First-principles data

crystal & symmetry & system & method & cell volume per atom [Å3/atom] & measured \\
\hline
ReTe2Cl12 & P-1 & -1.2% uniaxial strain along [001] & rev-vdW-DF2 & 26.6 & unstrained ReTe2Cl12 (R-3): volume = 28.20 Å³/atom (diffraction) \\
In5N2P2Sb & R3m & at 1 GPa & BEEF-vdW & 23.7 & - \\
PdAu & R3̄m, No. 166 & biaxially strained by +1.5% in the (112̄0) plane & PET-OMAD-S (machine-learned potential) & 15.9 & - \\
Mo₁₆AgAu & C2/m, No. 12 & uniaxially strained by +0.8% along [100] & DFT (PBEsol) & 15.6 & - \\
Al₂InAs₃ & Cmc2₁, No. 36 & uniaxially strained by +0.75% along [001] & DFT (PBEsol) & 24.6 & - \\
corundum-type Ti₂O₃ & R3̄c, No. 167 & uniaxially strained by -1.5% along [11̄00] & DFT (PBEsol) & 10.2 & unstrained Ti2O3 (R-3c): volume = 10.44 Å³/atom (diffraction) \\
Zr₃AlP & Cmcm, No. 63 & - & PET-MAD-S 1.6 (machine-learned potential) & 20.6 & - \\
Cs₄CrSnBr₁₂ & R3̄m, No. 166 & - & MACE-MPA-0 (machine-learned potential) & 38.5 & - \\